Calculated properties

compound & space group & system & method & remark & result & lab value \\
\hline
CrIr3B4 & P6_3/m & - & PBE & - & ΔH_f -0.20 eV atom⁻¹ & - \\
IrPtSi2 & P2_1/m & (001) plane strained biaxially by +0.75% & PBE & - & a 5.514 Å; cell length b 3.606 Å; cell length c 6.057 Å; crystal density 12.23 g/cc; nearest-neighbor distance averaged over all atoms 2.426 Å; minimum distance from Ir to its nearest neighbors 2.412 Å & - \\
MgSnAs2 & R3m & -4.5% uniaxial strain along [0001] & r2SCAN & doubtful: so small a gap may close between the k-points & calculated band-gap energy 0.04 eV & - \\
tau-boride Mo2Co21B6 & - & - & PBE & - & largest atomic spin magnetic moment 1.620 μB & - \\
GeHfO4 & Cmmm & - & PBEsol & - & compression modulus 228 GPa & GeHfO4 (I41/a): bulk modulus 242 GPa \\
H2TiTeO6 & R-3 & - & r2SCAN & - & conduction-band effective mass 1.28 m_e & - \\
rock-salt TiC & Fm-3m & - & SCAN & - & density of states within about 0.2 eV of the Fermi energy 0.125 states/eV per atom & - \\
Rb2SnBr4Cl2 & I4/mmm & - & r2SCAN & - & calculated band-gap energy 1.91 eV & - \\
cubic STO & - & uniaxial ε_[001] = +2%, ε_⊥ = 0 & LDA & - & conduction-band effective mass 0.57 m_e & SrTiO3 (Pm-3m): electron mass 1.8 mₑ (roughly, a density-of-states mass, at light doping, below 9 K, from the electronic specific heat, on Nb-doped single crystals) \\
MoReS4 & - & nanosheet & r2SCAN+SOC & - & electron work function 4.58 eV & - \\
Ti2TaWRu4 & P4/mmm & - & r2SCAN & - & calculated band-gap energy 0.00 eV & - \\
PbHfCSn & P3m1 & - & rev-vdW-DF2 & - & ΔH_f 0.09 eV atom⁻¹ & - \\
Nb3TiO8 & Cmmm & -3% uniaxial strain along [010] & r2SCAN & - & cell volume per atom 11.3 A^3/atom & - \\
BaSnO2 & P4mm & on the lattice of PbSnO2 & rVV10 & - & wavenumber of the lowest-lying optical phonon at the Brillouin zone centre (negative if imaginary) 119.5 cm⁻¹ & - \\
Co4Ni4Si3Ge & Pm & +2% strain applied along the [010] axis & PBE & - & d_max from Si to its first coordination shell 2.723 Å; average lateral strain -0.715 % & - \\
CrPbO4 & Cmmm & on the lattice of CrSnO4 & PBEsol & - & net magnetic moment μ 0.33 μB per atom & - \\
Ta3NbS7Se & P3m1 & (0001) plane strained biaxially by +3% & LDA & doubtful & density of states within about 0.4 eV of the Fermi energy 0.688 states/eV per atom & - \\
barium aluminum tantalate & P4/mmm & - & PBEsol & - & polycrystalline shear modulus in the Voigt-Reuss-Hill approximation 114.8 GPa; VRH-averaged elastic modulus E 281.9 GPa; Hill-averaged Poisson ratio 0.228; longitudinal sound velocity v_l (polycrystalline) 6.563 km s⁻¹; aggregate shear-wave velocity V_S 3.896 km s⁻¹ & - \\
SC16 aluminum arsenide & - & - & r2SCAN+D3(BJ) & - & compression modulus 77 GPa & AlAs (zincblende, F-43m): bulk modulus 77 GPa \\
Ni6Al7In2 & R3 & -1.2% strain applied along the [1-100] axis & RPBE & - & density of states within about 0.4 eV of the Fermi energy 0.298 states/eV per atom & - \\
ordered Ge0.25Si0.75 & P3m1 & (0001) plane strained biaxially by +1.2% & GFN1-xTB (tight binding) & - & cell volume per atom 22.9 A^3/atom & - \\
PdPt3 & R-3m & - & MACE-MPA-0 (machine-learned potential) & - & cell volume per atom 15.6 A^3/atom & - \\
RbMgBi & P4/nmm & - & PET-OMAD-S (machine-learned potential) & - & ΔH_f -0.49 eV atom⁻¹ & - \\
Nb2V2WMo & C2/m & with the lattice vectors of Zr2V2WMo & PBE & - & density of states within about 0.2 eV of the Fermi energy 0.524 states/eV per atom & - \\